DFT results

WC run on nickel (Fm-3m) finished: magnetization M = 0.7 μB per atom [measured: saturation moment per atom 0.6 μB (bulk value)]
DFT (LDA) run on MnFeGe2 (100) (P2_1), 4.6 Å thick film (remark: doubtful: it includes the strain energy of another functional's geometry) finished: E_surf = 1.6 J m-2
DFT-PBEsol run on YPbPS (110) (P4/mmm), 8.6 Å thick film finished: E_vac − EF = 3.3 eV
CHGNet 0.3.0 (machine-learned potential) run on PbSnTe2 (11-20) (R-3m), 6.8 Å thick film finished: E_surf = 0.2 J m-2
DFT-r2SCAN run on Ti8C5 (R-3m), neutral interstitial nitrogen, supercell of 26 atoms finished: maximum host-atom displacement = 0.099 angstrom
DFT (LDA) run on ScHgGaO4 (11-20) (R3m), 5.0 Å thick film (remark: doubtful: it includes the strain energy of another functional's geometry) finished: E_surf = 1.0 J m-2
HSE06@PBE run on Föppl-structure lithium peroxide (11-20), 7.9 Å thick film finished: calculated E_gap = 4.0 eV [measured: bulk LiO (P63/mmc): optical gap 3.0 eV (powder, 295 K, UV/Vis diffuse reflectance)]
DFT-r2SCAN run on ordered Ta0.2Nb0.8N (P-6m2), substitutional carbon on the nitrogen site (site 3 of 3), x_C = 20% finished: density of states N(E) averaged over approximately EF ± 0.4 eV = 0.305 states/eV per atom
DFT-PBE run on MnCoBiSb3 (Pm) finished: crystal density = 8.598 g/cm3, average nearest-neighbor distance = 2.584 angstrom, lattice constant a = 5.800 angstrom, b-axis lattice constant = 3.465 angstrom, c-axis lattice parameter = 6.613 angstrom, lattice angle β of the conventional cell = 90.91 degrees
DFT-PBE run on rock-salt ZrN (Fm-3m) finished: lattice constant a = 4.596 angstrom [measured: a = 4.575 Å]
DFT-r2SCAN run on ordered In0.75Ga0.25Sb (010) (Cm), 6.9 Å thick film finished: valence band maximum below the vacuum level = 4.8 eV
DFT-PBEsol run on ordered Sn0.25Ge0.75Se0.5Te0.5 (010) (Cm), 10.3 Å thick film finished: E_vac − E_CBM = 4.1 eV